Simulation summary

Within DFT (PBEsol), P substituting for S (site 1 of 2) in Cd2SSe (P-1) (1 in 9) is found to have a calculated max. energy gap near EF of 0.255 eV and a calculated ε(lowest unoccupied) − ε(highest occupied) of 0.000 eV.
Within r²SCANh, a neutral vacant Se site in LiZn2GaSe4 (No. 121) (40-atom cell) is found to have a calculated max. energy gap near EF of 2.907 eV and a calculated ε(lowest unoccupied) − ε(highest occupied) of 2.907 eV.
Within DFT (r2SCAN), substitutional Lu on the Ba site (12-fold site) in Ba3SrNb2O9 (No. 164) (1 in 9) is found to have a calculated max. energy gap near EF of 3.224 eV and a calculated ε(lowest unoccupied) − ε(highest occupied) of 0.000 eV.
Experimentally, undoped HfO2 (monoclinic, P21/c) has a band gap of 5.31 eV (powder, 300 K, diffuse reflectance). F substituting for O (4-fold site) in HfO2 (Pca21) (1 in 16) was studied in hybrid DFT (HSE06), where its calculated max. energy gap near EF equals 5.706 eV and its calculated ε(lowest unoccupied) − ε(highest occupied) equals 0.000 eV.
Experimentally, undoped ZnTiO3 (R-3) has a band gap of 3.1 eV. Substitutional Ga on the Zn site in ilmenite-type ZnTiO3 (1 in 8) was studied in rev-vdW-DF2, where its calculated max. energy gap near EF equals 2.950 eV and its calculated ε(lowest unoccupied) − ε(highest occupied) equals 0.000 eV.
Measurements on undoped CaF2 (Fm-3m) find a band gap of 11.8 eV (indirect). Within HISS, substitutional Zn on the Ca site in CaF2 (No. 62) (1 in 8) is found to have a calculated max. energy gap near EF of 9.724 eV and a calculated ε(lowest unoccupied) − ε(highest occupied) of 9.724 eV.
Substitutional N on the S site (site 1 of 3) in Pb5CdS3Se3 (No. 25) (1 in 6) was studied in hybrid DFT (HSE06), where its calculated max. energy gap near EF equals 0.535 eV and its calculated ε(lowest unoccupied) − ε(highest occupied) equals 0.000 eV.
Sr2UCu2S5 (No. 12) was studied in DFT (PBEsol), where its calculated max. energy gap near EF equals 0.510 eV and its calculated ε(lowest unoccupied) − ε(highest occupied) equals 0.000 eV.
Within hybrid DFT (HSE06), a neutral vacant O site (site 8 of 8) in LuAlNb2O8 (No. 1) (36-atom cell) is found to have a calculated max. energy gap near EF of 2.991 eV and a calculated ε(lowest unoccupied) − ε(highest occupied) of 1.857 eV.
Experimentally, undoped Ca3SiO (Imma) has a band gap of 0.87 eV (powder, diffuse reflectance). Within TASK, substitutional Sc on the Ca site (11-fold site) in Ca3SiO (No. 74) (16.7% Sc) is found to have a calculated max. energy gap near EF of 0.355 eV and a calculated ε(lowest unoccupied) − ε(highest occupied) of 0.000 eV.
Within DFT (LDA), a neutral vacant O site (next to 4 Sc) in Sc3AuO6 (No. 2) (30-atom cell) is found to have a calculated max. energy gap near EF of 1.233 eV and a calculated ε(lowest unoccupied) − ε(highest occupied) of 1.233 eV.
K2Cr3O10 (No. 14) was studied in HSE12, where its calculated max. energy gap near EF equals 3.872 eV and its calculated ε(lowest unoccupied) − ε(highest occupied) equals 3.872 eV.
Substitutional Te on the S site (site 1 of 4) in K4PdP2S8 (No. 2) (12.5% Te) was studied in DFT (r2SCAN), where its calculated max. energy gap near EF equals 1.730 eV and its calculated ε(lowest unoccupied) − ε(highest occupied) equals 1.730 eV.
Substitutional Pb on the Ag site in CaAgSeCl (No. 166) (1 in 8) was studied in DSH, where its calculated max. energy gap near EF equals 2.582 eV, its calculated ε(lowest unoccupied) − ε(highest occupied) equals 0.361 eV, its total spin magnetic moment of the cell equals 1 μB and its largest local spin magnetic moment μ_spin equals 0.120 μB.
MgAl2GeN4 (I-42m) was studied in hybrid DFT (HSE06), where its calculated max. energy gap near EF equals 4.714 eV and its calculated ε(lowest unoccupied) − ε(highest occupied) equals 4.714 eV.
As measured, undoped WS2 (2H, P63/mmc) has a band gap of 1.35 eV (bulk). Within GFN1-xTB (tight binding), substitutional Se on the S site in 2H-WS2 (No. 194) (1 in 16) (remark: doubtful: it relaxed to a cell whose proportions differ from the given one's by over 8%) is found to have a calculated max. energy gap near EF of 1.792 eV and a calculated ε(lowest unoccupied) − ε(highest occupied) of 1.792 eV.
Substitutional Ta on the Ti site in K2Ag2TiS4 (No. 21) (1 in 4) was studied in hybrid DFT (HSE06), where its calculated max. energy gap near EF equals 2.507 eV and its calculated ε(lowest unoccupied) − ε(highest occupied) equals 0.000 eV.
Within hybrid DFT (HSE06), ordered Cd0.6Hg0.4Se (No. 44) is found to have a calculated max. energy gap near EF of 0.778 eV and a calculated ε(lowest unoccupied) − ε(highest occupied) of 0.778 eV.
Within DD-RSH-CAM, a neutral vacant H site in H4NI phase III (48-atom cell) (remark: doubtful) is found to have a calculated max. energy gap near EF of 3.299 eV.
A neutral N interstitial in InAl7N8 (Cm) (32-atom cell) was studied in DFT (r2SCAN), where its calculated max. energy gap near EF equals 1.177 eV and its calculated ε(lowest unoccupied) − ε(highest occupied) equals 0.962 eV.
Within BEEF-vdW, a neutral vacant Sc site in Sc2SiO5 (No. 141) (32-atom cell) is found to have a calculated max. energy gap near EF of 2.841 eV and a calculated ε(lowest unoccupied) − ε(highest occupied) of 0.000 eV.
Li substituting for Cd (site 4 of 4) in Cd4Hg2S3Se3 (Pmm2) (1 in 8) was studied in DFT (PBEsol), where its calculated max. energy gap near EF equals 0.501 eV and its calculated ε(lowest unoccupied) − ε(highest occupied) equals 0.000 eV.
As measured, undoped MgGeP2 (sphalerite, F-43m) has a band gap of 2.0 eV. Substitutional Zr on the Mg site in chalcopyrite MgGeP2 (1 in 10) was studied in evGW@r²SCAN, where its calculated max. energy gap near EF equals 1.276 eV and its calculated ε(lowest unoccupied) − ε(highest occupied) equals 0.241 eV.
In experiments on HfSe2 (P-3m1), the band gap is 1.13 eV (n-type). 1T-HfSe2 (P-3m1) was studied in hybrid DFT (HSE06), where its calculated max. energy gap near EF equals 1.180 eV and its calculated ε(lowest unoccupied) − ε(highest occupied) equals 1.180 eV.